Calculated properties

compound; space group; system; functional; remark; volume [Å3/atom]; lab value
SrSn4Se2S3; Immm, no. 71; -; PET-OMAD-S (machine-learned potential); -; 25; -
Cd4SSe3; R3m; -; DFT-PBEsol; -; 27; -
zirconium disulfide; R-3m, no. 166; -; HSE06+D3(BJ); -; 22; -
Sn7C; Pmm2; -0.75% uniaxial strain along [001]; DFT-r2SCAN; -; 30; -
MoV2C2; R-3m, no. 166; -; DFT-HSE06; -; 10; -
SnPbGe2; Pmc21, no. 26; (001) plane strained biaxially by -1.6%; DFT-HSE06; -; 29; -
NbW2Au3; P4/mmm, no. 123; -; DFT-r2SCAN; -; 17; -
Ti4Nb3; R-3m, no. 166; -; PET-OMAD-S (machine-learned potential); doubtful: it relaxed to a cell whose proportions differ from the given one's by over 8%; 17; -
CoP; Pnma; -; DFT-PBEsol; -; 11; volume = 11.66 Å³/atom (diffraction)
TaNiCo4; F-43m; -; DFT-r2SCAN; -; 12; -
CaNbO3; R3c, no. 161; -; MACE-MPA-0 (machine-learned potential); -; 13; -
LiGa2Ge; P4/mmm, no. 123; -; DFT-PBEsol; -; 16; -
LuYO3; P21/m, no. 11; -; MACE-MPA-0 (machine-learned potential); -; 17; -
ZnMoN2; P63mc; +1% biaxial strain in the (10-10) plane; DFT-HSE06; -; 11; -
double perovskite strontium aluminum tantalate; Fm-3m, no. 225; at 8 GPa; MACE-MPA-0 (machine-learned potential); -; 12; -
Na2PbGeSe4; Cm, no. 8; (010) plane strained biaxially by +0.75%; DFT-r2SCAN; -; 26; -